SevenNet-l3i5+D3(BJ) (machine-learned potential) gives tetragonal Rb5RhSO2 (space group P4/mmm) a lowest ω_opt(Γ) (< 0 if imaginary) of -25.90 cm^-1.
r2SCAN predicts that orthorhombic K2CuC2O6 (space group Fdd2) (at 6 GPa) (remark: doubtful: the result may have an error that comes from the set-up or the analysis) has a harmonic mean of the directional hole effective masses of 4.458 m0.
HSE06 gives triclinic CsRbLi2GeO4 (space group P-1) (at the lattice parameters of CsRbLi2SiO4) a computed lowest direct bandgap of 5.859 eV.
HSE06 predicts that CoAuCu3In (space group P3m1) has a density of states within about 0.2 eV of the Fermi energy of 0.277 states/eV per atom, a near-EF spin polarization of -11.29 % and a largest local magnetic moment (spin contribution) of 2.020 μB.
PET-MAD-S 1.6+D3(BJ) (machine-learned potential) predicts that monoclinic AlIn3Br12 (space group C2) (+1.6% equibiaxial strain in (100)) has a strain energy per atom of 2.627 meV/atom and a mean in-plane stress σ∥ (positive = tensile) of 0.849 GPa.
PET-OMat-S (machine-learned potential) predicts that EuAgAl3 (space group I4mm) (remark: without LO-TO splitting) has a highest optical phonon frequency at Γ of 313 cm^-1.
PBEsol predicts that rhombohedral HfWZr2C4 (space group R-3m) has a cell volume per atom of 11.9 Å³ per atom.
r2SCAN predicts that AgIn2PSe2 (space group I-4m2) has a heat of formation of -0.47 eV atom⁻¹.
QSGW predicts that monoclinic Se (space group P2_1) has a computed electronic band gap of 1.20 eV. Experiment gives Se (P3121) a band gap of 1.8 eV (0 K).
HSE06 predicts that tetragonal BiO2 (space group I4_1/amd) (remark: doubtful: it includes the strain energy of another functional's geometry) has a relative energy (rutile phase = 0) of 3.03 meV/atom.
r2SCAN+SOC gives orthorhombic Fr3RbCu4 (space group Pmmm) a computed electronic band gap of 0.00 eV.
HSE06 gives rhombohedral KRhSe2 (space group R-3m) an average electron effective mass of 0.32 m0.
HSE06 predicts that orthorhombic HgZnSeTe (space group Pmn2_1) (+0.5% strain applied along the [100] axis) has a computed electronic band gap of 0.53 eV.
HSE06 predicts that trigonal In2AgAu3Sn3 (space group P3m1) (shear strain of +2.25% between the [11-20] and [0001] directions) has a strain energy per atom of 0.439 meV/atom and a shear stress σs of 0.341 GPa.
PBEsol gives trigonal RbCrS2O8 (space group P-3) (shear strain of +2.4% between the [0001] and [1-100] directions) a magnetization M of 0.25 μB/atom. Measurements on unstrained RbCrS2O8 (P-3) find a saturation moment per atom of 0.25 μB (powder, 1.8 K, magnetisation against field).
HISS gives orthorhombic PtSeO4 (space group Cmcm) (at the lattice parameters of NiSeO4) a computed lowest direct bandgap of 2.165 eV.
HSE06+D3 predicts that 3R-MoS2 (space group R3m) has a lattice parameter a of 3.136 Å, a cell parameter along the c axis of 18.64 Å, a ρ of 5.024 g cm⁻³, an average nearest-neighbour interatomic distance of 2.381 Å, a shortest S nearest-neighbour distance of 2.381 Å and a largest S–ligand distance in the first coordination shell of 2.381 Å. When it is measured, a = 3.16, c = 18.45 Å (rhombohedral) and the density is 5.0098 g/cm³ (3R, single crystal).
r2SCAN+D3(BJ)+SOC gives trigonal Zr2TiVS8 (space group P-3m1) (at 1 GPa) a largest local magnetic moment (spin contribution) of 1.311 μB and a maximum absolute m_orb over all atomic sites of 0.016 μB.
EAM (force field) predicts that Mo6Co7 μ phase (+1.6% strain applied along the [0001] axis) has a cell volume per atom of 13.7 Å³ per atom. Experiment gives unstrained Mo6Co7 (R-3m) a volume of 12.90 Å³/atom (diffraction).
GAM gives tetragonal Ag6SnSO8 (space group I4_1/amd) a cell volume per atom of 17.0 Å³ per atom.
HSE06 predicts that MgBeZn4S6 (space group Cm) (+1% uniaxial strain along [100]) has a lattice parameter a of 6.632 Å, a unit-cell parameter b of 11.33 Å, a cell parameter along the c axis of 6.196 Å, a ρ of 3.475 g cm⁻³, an average nearest-neighbour interatomic distance of 2.257 Å and a shortest S nearest-neighbour distance of 2.119 Å.
PBEsol gives Li3AuF6 (space group R3) (remark: doubtful: a missing or small moment may come from starting with too little spin, or none) a density of states within about 0.2 eV of the Fermi energy of 1.026 states/eV per atom.
SevenNet-0 (machine-learned potential) predicts that tetragonal RhNiCu3Al5 (space group P4mm) (+2% equibiaxial strain in (100)) has a cell volume per atom of 13.2 Å³ per atom.
vdW-DF3-opt2 predicts that hexagonal NaCuSe (space group P6_3/mmc) has a heat of formation of -0.60 eV atom⁻¹.